Simulation summary

* W-Fe-Al compound WFe5Al4 in P4/mmm, (101) face, 5.6 Å slab: PBEsol DOS within ~0.2 eV of EF 0.823 states/eV per atom, spin polarization near the Fermi level -28.50 %, highest spin magnetic moment among all atomic sites 2.649 μ_B
* Cd4Hg2S3Se3 in Pmm2, neutral Cd vacancy (site 4 of 4), 24-atom simulation cell, with respect to the elemental phases: LDA (remark: doubtful: it includes the strain energy of another functional's geometry) formation energy E_f 3.9 eV
* NbW3S5Se3 in P3m1, neutral W vacancy (site 3 of 3), 36-atom simulation cell, with respect to the elemental phases: HSE06+D3(BJ) (remark: doubtful: it includes the strain energy of another functional's geometry) formation energy E_f 6.4 eV
* Sc-Au-Ga compound ScAu8Ga2 in C2/m, (001) face, 19.4 Å slab: r2SCAN DOS within ~0.2 eV of EF 0.272 states/eV per atom
* AgCu2PS4 in Pmn21, Br substitutional on S (site 1 of 3), site fraction 1/16: vdW-DF2 (remark: doubtful: it includes the strain energy of another functional's geometry) substitutional energy 0.3 eV
* yttrium scandium zirconium antimonide YSc2ZrSb2 in I4mm, neutral Zr vacancy, periodic cell with 30 atoms: HSE06 DOS within ~0.4 eV of EF 0.697 states/eV per atom
* magnesium cadmium zinc oxide MgCdZn2O4 in I-4, P substitutional on O, site fraction 1/16: r2SCAN+D3(BJ)-ATM (remark: doubtful: it includes the strain energy of another functional's geometry) substitutional energy 5.2 eV
* tin telluride Sn2Te3 in R-3m, Br substitutional on Te (3-fold site), site fraction 1/21: HISS DOS within ~0.4 eV of EF 0.386 states/eV per atom
* La-Ir-Pt-Ni compound La6Ir2PtNi in R3, Pd substitutional on Pt, site fraction 1/4: SevenNet-l3i5 (machine-learned potential) substitutional energy 0.9 eV
* V-Mo compound V7Mo2 in C2/m: PET-OMAD-S (machine-learned potential) frequency of the lowest Γ-point optical mode (negative values denote imaginary frequencies) 85.15 cm⁻¹
* Pd-Sn compound PdSn in P63/mmc, (10-10) face, 3.5 Å slab: optB88-vdW DOS within ~0.2 eV of EF 0.574 states/eV per atom
* Li2TiTeO6 in R3: PBEsol computed largest eigenvalue gap in the neighborhood of the Fermi level 2.416 eV, computed E_LUMO − E_HOMO 2.416 eV; vs measured: Li2TiTeO6 (Pnn2): band gap 3.67 eV